Calculated properties

## HfPt5Al (P4/mmm)
r²SCAN results
average volume per atom: 16.1 Å^3/atom

## Ag2ZnIn2S5 (#8), Cu on the Zn site
the study of a defect (r2SCAN, along one configuration coordinate) results
acceptor-related photoluminescence bandwidth (room temperature): 0.19 eV

## LaPd3Si2 (C2/m)
r²SCAN results
incompressibility: 133 GPa

## Cu2MgSnTe4 (#121)
r2SCAN+rVV10 results
shear modulus: 19 GPa
Young's modulus (Y): 51 GPa

## FeCoGe4 (#65)
r²SCAN results
incompressibility: 118 GPa

## MnPt7 (#225), (111) surface
r2SCAN+rVV10 results
surface energy γ: 2.07 J m-2

## Na2Cu2ThS4 (#12)
r²SCAN results
average volume per atom: 20.9 Å^3/atom

## LaCuOSe (#129)
DD-r2SCANH with spin-orbit coupling results
calculated E_g: 2.80 eV
experiment: band gap = 2.8 eV (direct)

## L12 Ni3Cu
r²SCAN results
incompressibility: 206 GPa

## Co7Pt3 (#12)
r²SCAN results
average volume per atom: 12.4 Å^3/atom

## La7LuAg8O16 (R-3m)
B3LYP results
density: 6.00 g cm⁻³
decomposition energy (negative if stable): 13 meV atom⁻¹

## ZrTaN (#129), neutral N monovacancy
r²SCAN results
net magnetic moment of the vacancy supercell relative to the pristine supercell: 0.00 μ_B

## hawleyite (CdS)
r²SCAN results
surface energy γ of the (001) face with its energetically favored termination: 0.621 J m-2

## LiIn(CO3)2 (R-3), (10-17) surface
r²SCAN results
surface energy γ: 0.51 J m-2

## Ni3Ga4Al3 (#229), (111) surface
the study of adsorption in BEEF-vdW (on RPBE's structures) results
standard deviation of the hydrogen adsorption energy over the BEEF-vdW ensemble: 0.07 eV
standard deviation σ_BEEF of the binding energy of adsorbed CO: 0.11 eV
BEEF-vdW ensemble uncertainty in the adsorption energy difference between H and CO: 0.07 eV

## Na2ZnSnO4 (#10)
r2SCAN+rVV10 results
density: 5.41 g cm⁻³
decomposition energy (negative if stable): 27 meV atom⁻¹
E_coh per atom: 4.23 eV atom⁻¹

## Ti11RhB24 (R-3m)
r²SCAN results
formation energy from the elements: -0.99 eV atom⁻¹

## Hf3Cu4Ge2 (#189)
r²SCAN results
density: 11.21 g cm⁻³
decomposition energy (negative if stable): -26 meV atom⁻¹
E_coh per atom: 5.18 eV atom⁻¹
DOS at E_F: 0.32 per eV per atom

## Hf2S (P63/mmc), (20-21) surface
r²SCAN results
surface energy γ: 1.89 J m-2

## CoAl3 (#194)
r²SCAN results
shear modulus: 80 GPa
Young's modulus (Y): 202 GPa

## La9Ni5O19 (#74)
r²SCAN results
average volume per atom: 13.2 Å^3/atom

## SrRhBi2 (#129)
r2SCAN+rVV10 results
average volume per atom: 27.6 Å^3/atom

## CsLaCdS3 (#63)
r2SCAN+rVV10 results
formation energy from the elements: -1.72 eV atom⁻¹

## Ti4Ta2C5 (C2/m), interstitial N
r²SCAN results
binding energy of a single interstitial N atom: 2.79 eV
partial atomic volume of a single added N atom: -2.0 Å³
M_tot(host cell + one N atom) − M_tot(host cell): 0.00 μ_B

## TaNb3Se2 (P4mm)
r²SCAN results
net spin moment: 0.00 μ_B/atom

## HfB2O5 (P21/c)
TASK results
calculated direct–fundamental bandgap difference (TASK): 0.11 eV

## Cu2As (#129)
r²SCAN results
average volume per atom: 13.9 Å^3/atom
experiment: volume = 14.21 Å³/atom (diffraction)

## Li2SiS3 (#36)
derived from HSE06, and from the study of self-trapping (r2SCAN, with the carrier's self-interaction removed), with any spin-orbit correction results
calculated band gap (including any spin-orbit correction) minus the self-trapped hole level depth: 3.01 eV

## GaSiSe (R-3m)
evGW0 from r2SCAN results
evGW0 direct band gap: 2.07 eV

## Ce2ZrO6 (P-3m1), (0001) surface
r²SCAN results
E_vac − E_VBM: 6.53 eV

## Ir2Hg2B (#63)
r²SCAN results
net spin moment: 0.00 μ_B/atom

## Cr2UO6 (#162)
r2SCAN+rVV10 results
shear modulus: 87 GPa
Young's modulus (Y): 231 GPa